First-principles data

DFT (PBE) predicts that MnTaZr in Imma has a ΔHf of -0.1 eV atom⁻¹.

DFT (r2SCAN) gives PtSi8Ti6Zr in Pm (at 7.5 GPa) a V/N of 14 Å³/atom.

DFT (PBEsol) predicts that hexagonal NiSb has a V/N of 17 Å³/atom. Experimentally, it has a volume of 17.28 Å³/atom (diffraction).

PET-OMAD-S (machine-learned potential) gives HgSr3 in Fm-3m a softest optical mode frequency at q = 0 (negative if unstable) of 23.35 cm-1.

MACE-MPA-0+D3(BJ) (machine-learned potential) predicts that AlGa2InO6 in R3 has a bulk modulus of 195 GPa.

hybrid DFT (HSE06) predicts that LiO6RbTa2 in R32 (on the lattice of KLiTa2O6) has a calculated minimum direct band gap of 3.850 eV.

DFT (PBE) gives Ge3Sn4 in C2/m (at 8 GPa) a calculated electronic band gap of 0.0 eV.

DFT-LDA predicts that AsF2KSr2 in P-6m2 (at 2 GPa) has a calculated electronic band gap of 0.0 eV.

rSCAN predicts that δ-WN in P-6m2 has a mean density of states in a window of roughly ±0.2 eV centred on EF of 0.486 states/eV per atom, a mean Fermi velocity ⟨vF⟩ of 7.423 10⁵ m/s and a ΔE relative to the WZ phase of -32.96 meV per atom.

DFT (PBEsol) gives HgS4Zn3 in Pm (remark: doubtful) an εs of 11.

DFT (PBEsol) gives Al2As3In in C222 (+1.6% uniaxial strain along [010], other dimensions held) an average nearest-neighbor distance ⟨dNN⟩ of 2.504 angstrom, a shortest center-to-vertex distance in the Al coordination polyhedron of 2.478 angstrom and a longest center-to-vertex distance in the Al coordination polyhedron of 2.497 angstrom.

rVV10 predicts that Se2Zr in Pca2_1 has a V/N of 24 Å³/atom.

DFT-LDA gives InGa5N5Sb in P3m1 a mean density of states in a window of roughly ±0.4 eV centred on EF of 0.108 states/eV per atom.

DFT (r2SCAN) predicts that rock salt GeSe has a V/N of 22 Å³/atom. As measured, GeSe (Pnma) has a volume of 22.57 Å³/atom (diffraction).

DFT (PBEsol) gives Al2CoNi in P4/mmm (remark: without LO-TO splitting) a highest-frequency Γ mode without LO–TO splitting of 386 cm-1.

PET-MAD-S 1.6 (machine-learned potential) gives Ba2O6TiZr in P4/mmm (+3% biaxial strain in the (100) plane) a V/N of 14 Å³/atom.

rigid-ion Morse (force field) gives O4TiZr in I-4m2 (-0.8% biaxial strain in the (001) plane) a strain energy of 2.073 meV per atom and an average in-plane stress (tensile positive) of -3.268 GPa.

DFT (r2SCAN) predicts that N2TaV in P-6m2 (P-6m2 order with 33% unlike pairs) has a mean density of states in a window of roughly ±0.4 eV centred on EF of 0.545 states/eV per atom and a ΔE relative to the P3m1 configuration of 20.50 meV per atom.

PET-MAD-S 1.6 (machine-learned potential) gives CsN6W2 in Fd-3m a V/N of 18 Å³/atom.

GLLB-SC predicts that ClTl in Cmcm has a hole effective mass (harmonic mean over directions) of 0.530 m₀. Measurements on ClTl (Pm-3m) find a hole mass of 0.98 m_e (along perpendicular to [100], polaron mass, X point, perpendicular to 100, cyclotron resonance).

MACE-MPA-0 (machine-learned potential) predicts that Ba2NdO6Pa in Fm-3m has a V/N of 18 Å³/atom.

DFT-LDA predicts that NbO4Ru in Cmmm has a density of states at the Fermi level of 0.721 states/eV per atom and a largest local magnetic moment (spin contribution) of 0.001 Bohr magnetons.

PBE+D4 predicts that Ga2PSb in P-4m2 has a V/N of 24 Å³/atom.

hybrid DFT (HSE06) gives PbZnSeTe in P3m1 a calculated electronic band gap of 1.2 eV.

r2SCAN+D4 predicts that HgS in P6_3/mmc (remark: doubtful: it includes the strain energy of another functional's geometry) has an energy difference ΔE with respect to the P3221 phase of 241.3 meV per atom.

PBE+D3(BJ) gives In4Te2SeS in P3m1 (-0.75% biaxial strain in the (0001) plane) a unit cell dimension a of 4.101 angstrom, a cell parameter along the c axis of 16.92 angstrom, a theoretical density of 5.562 g/cc, an average nearest-neighbor distance ⟨dNN⟩ of 2.712 angstrom, a shortest center-to-vertex distance in the Se coordination polyhedron of 2.671 angstrom and a longest center-to-vertex distance in the Se coordination polyhedron of 2.671 angstrom.

DFT-LDA gives Sr2ZrRuO6 in I4/m a mean density of states in a window of roughly ±0.4 eV centred on EF of 0.347 states/eV per atom, a spin polarisation of the electronic states near the Fermi level of -40.74 % and a largest local magnetic moment (spin contribution) of 1.348 Bohr magnetons.

PET-OMat-S (machine-learned potential) gives HfSi8Ti7 in Pm (-4.5% biaxial strain in the (001) plane) a V/N of 15 Å³/atom.

DFT (PBE) gives LiS4Zr2 in C2/m (-3.6% biaxial strain in the (100) plane, other dimensions held) a mean density of states in a window of roughly ±0.2 eV centred on EF of 0.281 states/eV per atom, a strain energy of 29.02 meV per atom and an average in-plane stress (tensile positive) of -6.758 GPa.

DFT (PBE) predicts that AgAl2SbSn2 in P-6m2 (at 3 GPa) has a unit cell dimension a of 4.909 angstrom, a cell parameter along the c axis of 6.317 angstrom, a theoretical density of 6.562 g/cc, an average nearest-neighbor distance ⟨dNN⟩ of 2.879 angstrom, a shortest center-to-vertex distance in the Sb coordination polyhedron of 2.834 angstrom and a longest center-to-vertex distance in the Sb coordination polyhedron of 3.292 angstrom.

PBE+D3(BJ) gives Cu2AsBr in P3m1 (-1.5% uniaxial strain along [11-20]) a mean density of states in a window of roughly ±0.2 eV centred on EF of 0.336 states/eV per atom, a mean Fermi velocity ⟨vF⟩ of 5.193 10⁵ m/s, a strain energy of 0.281 meV per atom and a uniaxial stress (tension positive) of -0.317 GPa.

HSE06@PBE gives InO6Sr2Ta in Fm-3m a calculated electronic band gap of 6.0 eV. Experimentally, InO6Sr2Ta (P21/c) has a band gap of 3.84 eV (powder, diffuse reflectance).